Calculated properties

Formula; Symmetry; Case; measured; Method; Computed electronic band gap [eV]
tetragonal BaTiN2; P4/nmm; at the lattice parameters of BaHfN2; -; PBEsol+DMFT; 1.62
cubic LaAuF6; Fm-3m; -; -; HSE; 0.00
monoclinic Zn2SnSe3S; Cm; -; -; evGW0@PBEsol; 2.34
Pt3Pd2; P-3m1; on the lattice of Pt3Au2; -; PBEsol+DMFT; 0.00
monoclinic ordered CdSe0.25Te0.75; Pm; -; -; r²SCANh; 1.44
tetragonal FeRuSi2; P4/mmm; -; -; HSE; 0.00
tetragonal CuGaS2; I-42d; at the lattice parameters of CuInS2; unstrained CuGaS2 (I-42d): band gap 2.5 eV (10 K, free-exciton photoluminescence); HSE; 1.56
monoclinic Mg2Al3InO8; Cm; -; -; optPBE-vdW; 3.16
tetragonal AgCuZnAl; P4mm; -; -; HSE; 0.00
trigonal CaRhPtO6; P312; -; -; GGA-PBEsol; 0.00
orthorhombic Cs2K2Cu3Ag; Pmm2; -; -; GGA-PBEsol; 0.00
tetragonal ZnAl6SiN8; P-42m; at the lattice parameters of ZnGa6SiN8; -; GGA-PBEsol; 2.45
dhcp Pd; P63/mmc; -1.6% uniaxial strain along [11-20]; unstrained Pd (phase not stated): band gap 0 eV (a metal, no gap); HSE12s; 0.00
Mg2CdZnSe4; Cm; -; -; EV93; 2.29
Mg2CdZnTe4; P3m1; -; -; HSE; 2.04
triclinic CaZrPbO5; P-1; -; -; HSE; 3.00